Simulation summary

1. orthorhombic Ag1 Co1 Si2 (Pmn2_1): PBEsol near-Fermi-level density of states (DOS, window half-width ≈ 0.2 eV) 0.439 states/eV per atom
2. Zr3SiO8 (P4/mmm): HSEsol calculated E_g^dir 1.996 eV
3. monoclinic sodium hydroxide, uniaxial strain ε = -1.5% along [010]: PET-OMAD-S (machine-learned potential) (remark: without LO-TO splitting) maximum zone-center phonon frequency (no LO-TO splitting) 3669 1/cm
4. MgO (P42/mnm): LDA Voigt–Reuss–Hill shear modulus 36.49 GPa, Hill Young's modulus E_H 99.56 GPa, elastic stiffness c11 130.7 GPa, elastic stiffness c12 107.1 GPa, elastic stiffness c13 108.8 GPa; vs measured: MgO (Fm-3m): shear modulus 131 GPa; MgO (cubic, Fm-3m): Young's modulus 320 GPa
5. rhombohedral ordered SnS1.75Se0.25 (R3m): PBEsol lattice constant a 7.394 angstrom, c-axis length 17.90 angstrom, ρ_calc 4.574 g cm⁻³, mean nearest-neighbor separation 2.583 angstrom, shortest Se nearest-neighbour distance 2.689 angstrom, longest Se bond length in the first coordination shell 2.689 angstrom
6. Sb1 Sc1 Se1 Te2, sheet: PET-OMAD-S (machine-learned potential) lowest zone-centre optic mode frequency (negative when imaginary) 45.05 1/cm
7. orthorhombic Li2 Pb1 Se4 Zr1 (Pmm2): PBEsol calculated E_g^dir 0.387 eV
8. rhombohedral Al1 Ga2 Gd1 O6 (R3): PBEsol formation enthalpy -2.58 eV/atom
9. tetragonal ordered CdS0.8Se0.2 (I4/mmm): PBE (remark: doubtful) near-Fermi-level density of states (DOS, window half-width ≈ 0.2 eV) 0.054 states/eV per atom
10. tetragonal Al2 Co1 Ti1 (I4/mmm): WC calculated bandgap 0.00 eV
11. GeGaSbTe4 (I-4m2): LDA mean atomic volume 28.9 Å^3/atom
12. monoclinic Ge3 N8 Si1 Sn2 (Pm), uniaxial strain ε = +2% along [100]: PET-OMat-S (machine-learned potential) strain energy E_s 2.560 meV/atom, stress along the uniaxial loading direction (positive for tension) 3.085 GPa
13. tetragonal As1 O5 V2 (I4_1/amd): r²SCAN maximum spin magnetic moment on a single atom 2.280 Bohr magnetons
14. zincblende magnesium selenide: HSE06 calculated E_g^dir 3.649 eV; vs measured: band gap 4.05 eV (zinc blende, 300 K)
15. orthorhombic Co7 Fe3 (Amm2), -1% equibiaxial strain in (001): PBEsol (remark: doubtful) spin polarisation in the vicinity of the Fermi level -24.26 %, strain energy E_s 2.523 meV/atom
16. GeSn5N8 (Pm): SCAN (remark: doubtful: it includes the strain energy of another functional's geometry) formation enthalpy 0.19 eV/atom
17. trigonal Al10 Mo1 Ni1 (P312): PBE near-Fermi-level density of states (DOS, window half-width ≈ 0.4 eV) 0.498 states/eV per atom
18. Be2Gd5Ru3 (I213): PBE+U mean atomic volume 21.3 Å^3/atom
19. Mg2Zn3O5 (Cm): MACE-MPA-0 (machine-learned potential) lowest zone-centre optic mode frequency (negative when imaginary) 105.4 1/cm
20. MgZnO2 (P-4m2), +2.4% biaxial strain in the (100) plane: LDA strain energy E_s 9.672 meV/atom, mean in-plane stress σ_∥ (positive = tensile) 5.470 GPa
21. tetragonal Hf1 O6 Sr2 Zr1 (I4/m): PBEsol lattice constant a 5.726 angstrom, c-axis length 8.291 angstrom, ρ_calc 6.609 g cm⁻³, mean nearest-neighbor separation 2.173 angstrom, shortest Zr nearest-neighbour distance 2.083 angstrom, longest Zr bond length in the first coordination shell 2.087 angstrom
22. orthorhombic Au1 Ni5 Sn2 (Amm2), uniaxial strain ε = -3% along [010]: PBEsol strain averaged over the two transverse directions 1.069 %
23. 1T-zirconium diselenide: SCAN (remark: doubtful: it includes the strain energy of another functional's geometry) formation enthalpy -1.55 eV/atom
24. monoclinic Ag3 Ca2 Ga3 (Pm): PBE formation enthalpy -0.31 eV/atom
25. tetragonal Cu2 La1 Sb4 Y1 (P4mm), +1.2% equibiaxial strain in (110): PBEsol near-Fermi-level density of states (DOS, window half-width ≈ 0.2 eV) 0.307 states/eV per atom, mean in-plane stress σ_∥ (positive = tensile) 1.812 GPa
26. monoclinic Al1 Au1 O3 (C2/c): WC hole effective mass m_h* harmonically averaged over directions 1.728 m_e
27. CuAl (P4/mmm): PBE mean atomic volume 13.5 Å^3/atom; vs measured: CuAl (C2/m): volume 14.03 Å³/atom (diffraction)
28. L10 NiPt (P4/mmm): PBEsol ρ_calc 16.42 g cm⁻³, mean nearest-neighbor separation 2.603 angstrom, lattice constant a 2.683 angstrom, c-axis length 3.565 angstrom, ⟨d⟩ from the Ni site to its 12 NNs 2.630 angstrom
29. MoCo2 (Fd-3m): PBE calculated bandgap 0.00 eV
30. L12 ZrIr3 (Pm-3m), +1% biaxial strain in the (001) plane: PW91 near-Fermi-level density of states (DOS, window half-width ≈ 0.2 eV) 0.717 states/eV per atom, mean Fermi velocity ⟨v_F⟩ 4.997 10⁵ m/s
31. rhombohedral Na1 S3 Ta1 (R3c): SevenNet-0+D3(BJ) (machine-learned potential) (remark: without LO-TO splitting) maximum zone-center phonon frequency (no LO-TO splitting) 461 1/cm
32. rhombohedral Al2 Bi2 Te3 (R-3m): PBE+D3(BJ) formation enthalpy -0.23 eV/atom